AlZrC2 (R-3m), on the lattice of HfZrC2; r2SCAN; (ρλ)_ab 8.386 10⁻¹⁶ Ω m²; c-axis resistivity–mean free path product 11.42 10⁻¹⁶ Ω m²
γ-copper(I) bromide (F-43m); PBEsol (remark: without LO-TO splitting); highest Γ-point phonon frequency 148 1/cm; vs experimental value: highest zone-centre phonon = 138 cm⁻¹ (single crystal, 80 K, Raman)
wurtzite zinc oxide (P6$_3$mc); HSE06@PBE; calculated band gap 2.58 eV; vs experimental value: band gap = 3.37 eV (wurtzite)
GeC (R-3m), -1.2% biaxial strain in the (0001) plane; PBEsol; G$_{VRH}$ 136.8 GPa; Hill Young's modulus E$_H$ 327.3 GPa; elastic stiffness c11 414.1 GPa; elastic stiffness c12 88.30 GPa; elastic stiffness c13 43.53 GPa
rock-salt magnesium oxide; r²SCAN+D4; hole effective mass (harmonic mean over directions) 0.896 m_0
trigonal ordered Sc$_{0.5}$In$_{0.5}$N (P3m1); PBEsol; volume 14.7 Å³/atom
rhombohedral TaVWC$_2$ (R3m), keeping the HfVWC$_2$ lattice; PBEsol; electronic density of states near the Fermi level (within about 0.2 eV) 0.657 states/eV per atom; direction-averaged Drude plasma frequency 5.571 eV; ω$_p$ (basal plane) 5.229 eV; free-carrier plasma energy in the c direction 6.197 eV; direction-averaged resistivity scaling figure of merit (ρ$_{0λ}$) 7.793 10⁻¹⁶ Ω m²; (ρλ)_ab 8.422 10⁻¹⁶ Ω m²
tetragonal Cs$_2$SnBr$_4$Cl$_2$ (I4/mmm); PBEsol; orientationally averaged electronic relative permittivity ε$_r$,∞ 3.383; mean long-wavelength refractive index 1.839
rhombohedral ordered ZnS$_{0.5}$Te$_{0.5}$ (R3m), uniaxially strained by -0.5% along [0001]; PBE+U; calculated band gap 0.49 eV; vs experimental value: unstrained ZnS0.5Te0.5 (alloy): band gap = 2.36 eV
bcc niobium; PBEsol; lattice parameter along the a axis 3.269 Å; density ρ 8.831 g cm⁻³; average nearest-neighbor distance 2.831 Å; average distance d$_{avg}$ from Nb to the 8 nearest atoms 2.831 Å; vs experimental value: a = 3.3 Å (body-centred cubic, 300 K, X-ray diffraction), density = 8.58 g/cm³ (bcc, 293 K, X-ray diffraction)
tetragonal Zn$_2$HgSSe$_2$ (I-4m2); Stillinger-Weber (force field); G$_{VRH}$ 27.18 GPa; Hill Young's modulus E$_H$ 72.06 GPa; elastic stiffness c11 99.03 GPa; elastic stiffness c12 45.62 GPa; elastic stiffness c13 57.52 GPa; elastic stiffness c33 101.5 GPa
marcasite-type osmium diphosphide; PET-OMAD-S (machine-learned potential); lattice thermal conductivity (κ$_{xx}$ + κ$_{yy}$ + κ$_{zz}$)/3 at 300 K 35.57 W m-1 K-1; directionally averaged lattice thermal conductivity at 300 K without isotope scattering 36.19 W m-1 K-1
tetragonal B$_2$NAs (P-4m2), uniaxially strained by +3% along [110]; revPBE; volume 9.9 Å³/atom
LiNbO2 (P63/mmc), +0.75% biaxial strain in the (0001) plane; HSE06@PBE; calculated minimum direct energy gap 2.377 eV
hcp cadmium (P6$_3$/mmc), +1.5% biaxial (10-10) strain at constant perpendicular cell length; PBE (remark: doubtful); electronic density of states near the Fermi level (within about 0.2 eV) 0.286 states/eV per atom; E(ε) − E(0) 3.768 meV atom⁻¹
rock-salt calcium sulfide; rSCAN; m$_e$* 0.42 m_0
D022 NbPd$_3$; PBEsol; 300 K lattice-scattering resistivity in the basal plane 10.94 μΩ cm; phonon-limited resistivity along the c axis at 300 K 18.37 μΩ cm; electron-phonon coupling constant λ 0.233; 300 K electron mean free path 12.11 nm
rock-salt MgS (Fm-3m), at 15 GPa; HSE06@PBE; calculated minimum direct energy gap 6.304 eV
orthorhombic NbMoN$_2$ (Imm2); PET-MAD-S 1.6 (machine-learned potential); compression modulus 233 GPa
tetragonal TiNbCN (I4$_1$md); PBE; electronic density of states near the Fermi level (within about 0.2 eV) 0.355 states/eV per atom
cubic sodium oxide (Na$_2$O) (Fm-3m); PET-OMAD-S (machine-learned potential); volume 14.2 Å³/atom; vs experimental value: volume = 14.25 Å³/atom (diffraction)
tetragonal IrPtNiAl$_3$ (P4mm); r2SCAN; volume 13.2 Å³/atom
WIrGe2 (Fm-3m); PBEsol; volume 14.4 Å³/atom
antifluorite beryllium carbide, uniaxially strained by +1.6% along [111]; HSE06; calculated band gap 1.90 eV